Computed values

MnPbCl$_{6}$ (R3)
functional: rev-vdW-DF2
directionally averaged hole effective mass (harmonic mean): 2.968 m₀
maximum local spin moment: 2.800 μ_B

B2 AgZn, -2% (001) biaxial strain
functional: DFT (r2SCAN)
mean density of states in a window of roughly ±0.2 eV centred on E$_{F}$: 0.232 states/eV per atom
Fermi-surface average of v$_{F}$: 14.76 10⁵ m/s
average in-plane stress (tensile positive): -1.555 GPa

NaNbO2 (P-6m2)
functional: SevenNet-0 (machine-learned potential)
formation energy from the elements: -1.68 eV atom⁻¹

B2 cobalt aluminide (Pm-3m)
functional: r2SCAN+rVV10
atomic volume: 11.2 Å³/atom

Ba$_{2}$HfPbO$_{6}$ (P4/mmm), +1.5% strain applied along the [100] axis
functional: DFT-PBE
lattice constant c: 8.499 Å
ρ$_{calc}$: 8.002 g/cm³
mean nearest-neighbour (NN) spacing: 2.290 Å
minimum first-shell distance around Hf: 2.063 Å
longest Hf bond length in the first coordination shell: 2.168 Å
average Poisson strain: -0.318 %

manganese sulfide (P6$_{3}$/mmc), under 7.5 GPa
functional: DFT (r2SCAN)
mean density of states in a window of roughly ±0.2 eV centred on E$_{F}$: 0.121 states/eV per atom
maximum local spin moment: 3.357 μ_B
expt.: MnS (α, Fm-3m) at ambient pressure: ordered moment 5 μB (for Mn, 4.2 K)

zirconium nitride (P6$_{3}$/mmc), strained +2.25% in shear between [11-20] and [0001]
functional: DFT (LDA)
computed energy gap: 0.00 eV
expt.: unstrained ZrN (NaCl type, Fm-3m): band gap 0 eV (a metal, no gap)

PtPdSe$_{4}$ (P2$_{1}$/c), -1.6% strain applied along the [001] axis
functional: revPBE
remark: doubtful: the k-points may have missed a band edge, or a crossing of bands
computed energy gap: 0.29 eV

FeCrSi$_{2}$ (P2$_{1}$)
functional: rSCAN
net magnetization: 0.45 Bohr magnetons per atom

Na$_{2}$In$_{2}$GeS$_{6}$ (Cc)
functional: DFT-PBE
unit-cell edge length a: 12.26 Å
unit cell dimension b: 8.049 Å
lattice constant c: 12.54 Å
ρ$_{calc}$: 3.060 g/cm³
mean nearest-neighbour (NN) spacing: 2.431 Å
cell angle beta (conventional cell): 108.5 degrees
expt.: a = 12.165, b = 7.821, c = 12.236 Å (single crystal, 293 K, single-crystal X-ray diffraction, on the paper's own axes), density 3.255 g/cm³ (monoclinic, from X-ray cell)

MgZnO2 (P3m1)
functional: PBE+D3(BJ)
atomic volume: 12.1 Å³/atom

ruthenium monosilicide (F-43m)
functional: GW (G0W0@PBE)
computed energy gap: 0.31 eV
expt.: RuSi (P213): band gap 0.31 eV (activated resistivity)

MnPt2Ni9 (Cmmm)
functional: PET-OMat-S (machine-learned potential)
remark: without LO-TO splitting
ω$_{max}$(Γ): 264 cm^-1

Sb4S3SeTe2, sheet, +1% uniaxial strain along a shortest lattice vector
functional: DFT-PBEsol
lowest optical phonon frequency at Γ (imaginary shown as negative): 31.14 cm^-1

GeSiO4 (P321), +1% biaxial strain in the (0001) plane
functional: DFT-PBEsol
atomic volume: 17.0 Å³/atom

tungsten mononitride (P6$_{3}$mc)
functional: rSCAN
mean density of states in a window of roughly ±0.2 eV centred on E$_{F}$: 0.676 states/eV per atom
Fermi-surface average of v$_{F}$: 4.001 10⁵ m/s

ordered Ga$_{0.75}$Al$_{0.25}$N (Pm)
functional: PBEsol+D3
electron effective mass: 0.21 m₀

Pt$_{3}$NiGe$_{2}$Si$_{2}$ (Pm), strained +4.5% in shear between [010] and [100]
functional: SevenNet-0 (machine-learned potential)
strain energy: 2.856 meV/atom
shear stress σ$_{s}$: 1.322 GPa

WSSe, sheet, +2% biaxial strain in its plane
functional: GFN1-xTB (tight binding)
computed E$_{g}$^dir: 1.788 eV

SnPbZr$_{2}$O$_{6}$ (Pmm2)
functional: HSE06@PBE
computed energy gap: 2.39 eV

ReMn2Si (Fm-3m)
functional: PET-OMat-S (machine-learned potential)
Voigt–Reuss–Hill shear modulus: 85.72 GPa
VRH-averaged elastic modulus E: 232.7 GPa
elastic stiffness constant C$_{11}$: 346.9 GPa
elastic stiffness constant C$_{12}$: 235.0 GPa
elastic stiffness constant C$_{44}$: 114.1 GPa
ν$_{H}$: 0.358

Sc$_{2}$GaN$_{3}$ (Immm), under 10 GPa
functional: DFT-PBE
unit-cell edge length a: 3.099 Å
unit cell dimension b: 4.439 Å
lattice constant c: 9.185 Å
ρ$_{calc}$: 5.301 g/cm³
mean nearest-neighbour (NN) spacing: 2.161 Å
minimum first-shell distance around Ga: 2.149 Å

CoNi (R-3m)
functional: DFT-PBEsol
atomic volume: 10.4 Å³/atom

CrMnSi2 (Pmn21)
functional: DFT (LDA)
mean density of states in a window of roughly ±0.2 eV centred on E$_{F}$: 0.843 states/eV per atom
spin polarisation in the vicinity of the Fermi level: 57.21 %
maximum local spin moment: 0.860 μ_B